PBEsol run on barium palladium phosphide (BaPdP) (space group P63/mmc), fixed BaCuP cell finished: ab-plane electron-phonon resistivity at room temperature = 23.70 μΩ cm, electron-phonon coupling strength λ = 0.545, electron mean free path at room temperature = 4.658 nm
PET-MAD-S 1.6 (machine-learned potential) run on FrPtCl5F (space group Cm) (remark: doubtful) finished: formation energy per atom = -1.18 eV atom⁻¹
LAK run on ScAgPtZn intermetallic (space group F-43m) finished: mean atomic volume = 17.5 Å^3/atom
PET-OMAD-S (machine-learned potential) run on TaTe4 (tantalum tetratelluride) (space group P4/mcc), uniaxially strained by +1.6% along [001], zero transverse strain (remark: without LO-TO splitting) finished: highest-frequency Γ mode without LO–TO splitting = 180 cm⁻¹
PBEsol run on Ti5Ta intermetallic (space group P-62m) finished: formation energy per atom = 0.06 eV atom⁻¹
r2SCAN run on Mg2Cd2SeS3 (space group P1) finished: mass density = 3.859 g/cc, mean NN distance = 2.487 angstrom, unit-cell edge length a = 3.958 angstrom, b lattice parameter = 6.404 angstrom, lattice constant c = 7.826 angstrom, S–neighbour distance averaged over the 4 closest atoms = 2.514 angstrom
PET-OMAD-S (machine-learned potential) run on Sr2PdAgN (space group P4/mmm) (remark: without LO-TO splitting) finished: highest-frequency Γ mode without LO–TO splitting = 653 cm⁻¹
PBEsol run on palladium mercury oxide (Pd3HgO6) (space group Cmmm) (remark: without LO-TO splitting) finished: highest-frequency Γ mode without LO–TO splitting = 655 cm⁻¹
r2SCAN run on Fr2WOCl5 (space group I4mm), biaxial ε_∥ = +3%, (001) plane finished: mean atomic volume = 32.5 Å^3/atom
r2SCAN run on Ti3Nb2Pd (space group P4/mmm) finished: formation energy per atom = -0.19 eV atom⁻¹
HSE06+BSE run on ScAlTa2O8 (space group Imm2) finished: binding energy E_bind of the lowest momentum-direct exciton = 0.443 eV, refractive index at 589 nm including excitonic effects = 2.264
HSE06 run on Ni3Sn (space group P63/mmc), +2.4% uniaxial strain along [1-100] finished: mean atomic volume = 12.6 Å^3/atom; vs experiment: unstrained Ni3Sn (P63/mmc): volume = 12.89 Å³/atom (diffraction)
PET-MAD-S 1.6 (machine-learned potential) run on Zr3Ga5 intermetallic (space group Pmmm), fixed Ti3Ga5 cell (remark: without LO-TO splitting) finished: highest-frequency Γ mode without LO–TO splitting = 311 cm⁻¹
BLYP run on LaRh3B (space group Pm-3m) finished: formation energy per atom = -0.72 eV atom⁻¹
HSE06 run on Ga5As4Sb (space group I-4m2) finished: calculated lowest direct bandgap = 0.974 eV
PET-OMAD-S (machine-learned potential) run on hcp V (space group P63/mmc) finished: ΔE vs. BCC = 269.1 meV/atom
PBEsol run on rubidium thallium sulfide (RbTlS2) (space group P-6m2) finished: electron effective mass = 0.33 m₀
r2SCAN run on mercury scandium gold silicide (HgScAu2Si2) (space group P-6m2) (remark: without LO-TO splitting) finished: highest-frequency Γ mode without LO–TO splitting = 330 cm⁻¹
AFQMC run on cadmium magnesium oxide (CdMgO2) (space group P4/mmm) finished: E_coh per atom = 4.059 eV atom⁻¹
PET-OMAD-S (machine-learned potential) run on potassium palladium platinum telluride (K2Pd2PtTe4) (space group C2/m) finished: Voigt–Reuss–Hill shear modulus = 6.02 GPa, Young's modulus (Voigt–Reuss–Hill average) = 16.33 GPa, highest phonon frequency at q = 0 for the cell used in the calculation = 226.1 cm⁻¹, Hill-averaged Poisson ratio = 0.357, polycrystalline longitudinal elastic wave velocity v_l = 2.081 km s⁻¹, polycrystalline shear wave velocity = 0.982 km s⁻¹
OFR2 run on CaCuAl (space group P-62m) finished: mean atomic volume = 19.4 Å^3/atom
PBEsol run on cesium rubidium potassium iodide (CsRbK2I4) (space group P2/m) finished: harmonic average of the effective mass of holes over crystal directions = 1.052 m₀, Voigt–Reuss–Hill shear modulus = 5.37 GPa, Young's modulus (Voigt–Reuss–Hill average) = 13.91 GPa, Hill-averaged Poisson ratio = 0.294, polycrystalline longitudinal elastic wave velocity v_l = 2.288 km s⁻¹
r2SCAN+rVV10 run on Ru5Ni (space group P-6m2), at 20 GPa finished: mean atomic volume = 12.3 Å^3/atom
HSE06 run on Ga3NPSb (space group P3m1), pressurized to 2 GPa finished: softest optical mode frequency at q = 0 (negative if unstable) = 47.55 cm⁻¹
r2SCAN run on TaIrRhZn intermetallic (space group I-4m2), uniaxial strain ε = +1.5% along [001] finished: electronic density of states near the Fermi level (within about 0.2 eV) = 0.291 states/eV per atom, average v_F = 7.354 10⁵ m/s, strain energy = 2.010 meV/atom, uniaxial normal stress (compression negative) = 2.592 GPa
SOGGA run on ZrAgAl intermetallic (space group P-6m2), uniaxial strain ε = -0.75% along [0001] finished: electronic density of states near the Fermi level (within about 0.2 eV) = 0.719 states/eV per atom, average v_F = 3.527 10⁵ m/s, strain energy = 0.383 meV/atom, uniaxial normal stress (compression negative) = -0.493 GPa
PBEsol+D3(BJ) run on KAlSeTe (space group I212121), +1.2% uniaxial strain along [010] (remark: doubtful: it relaxed to a cell whose proportions differ from the given one's by over 8%) finished: strain energy = 0.560 meV/atom, uniaxial normal stress (compression negative) = 0.538 GPa
PET-OMat-S (machine-learned potential) run on TiCr2 (space group Fd-3m), +1% uniaxial strain along [111], other dimensions held finished: softest optical mode frequency at q = 0 (negative if unstable) = 226.9 cm⁻¹
r2SCAN run on Hg6S5Se (space group Pmm2) (remark: without LO-TO splitting) finished: highest-frequency Γ mode without LO–TO splitting = 271 cm⁻¹
SOGGA run on hexagonal yttrium disilicide, uniaxial strain ε = +1.6% along [0001] finished: calculated band gap E_g = 0.00 eV; vs experiment: unstrained YSi2 (phase not stated): band gap = 0 eV (metallic, no gap)
rVV10 run on strontium calcium bismuth oxide (SrCaBi4O8) (space group Cm) finished: softest optical mode frequency at q = 0 (negative if unstable) = 34.99 cm⁻¹
PET-MAD-S 1.6 (machine-learned potential) run on SnCGeSi5 (space group Pmm2), sheared by +4.5% between the [001] and [010] axes finished: softest optical mode frequency at q = 0 (negative if unstable) = 79.98 cm⁻¹